Q: What does DFT-r2SCAN give for VNi2Ga in #123?
A: The cell volume per atom is 11.8 A^3/atom.
When VNi2Ga (Fm-3m) is measured, the volume is 12.23 Å³/atom (diffraction).

Task: estimate the DFT (LDA) result for Ta8Sb in #139.
Answer: cell volume per atom 17.6 A^3/atom

Q: What does DFT-PBEsol give for BeCdSnO4 in #82?
A: The cell volume per atom is 13.4 A^3/atom.

Task: estimate the DFT-PBEsol result for MnCu4Hg5 in #123 (-1.2% biaxial strain in the (001) plane).
Answer: cell volume per atom 16.0 A^3/atom

Q: What does MACE-MPA-0 (machine-learned potential) give for Ag2FeSe2O6 in #166 (remark: not the ground state)?
A: The cell volume per atom is 14.2 A^3/atom.

Q: What does PET-OMat-S (machine-learned potential) give for NbCo2Pt in #225?
A: The cell volume per atom is 13.7 A^3/atom.

Task: estimate the DFT-PBEsol result for B2 ruthenium aluminide in #221 (+0.8% biaxial strain in the (110) plane).
Answer: cell volume per atom 13.3 A^3/atom
In the lab, unstrained RuAl (Pm-3m) shows a volume of 13.39 Å³/atom (diffraction).

Task: estimate the PET-OMat-S (machine-learned potential) result for TiCu2Ga5 in #139.
Answer: cell volume per atom 14.8 A^3/atom

Q: What does DFT-r2SCAN give for RbCdCl2Br in #123?
A: The cell volume per atom is 30.0 A^3/atom.

Task: estimate the DFT-r2SCAN result for VMo4Sn in #65 (at 6 GPa).
Answer: cell volume per atom 15.6 A^3/atom

Q: What does MACE-MPA-0 (machine-learned potential) give for KNaUCl6 in #8?
A: The cell volume per atom is 35.7 A^3/atom.

Q: What does r2SCAN+rVV10 give for TiSn3S7Te in #156?
A: The cell volume per atom is 23.2 A^3/atom.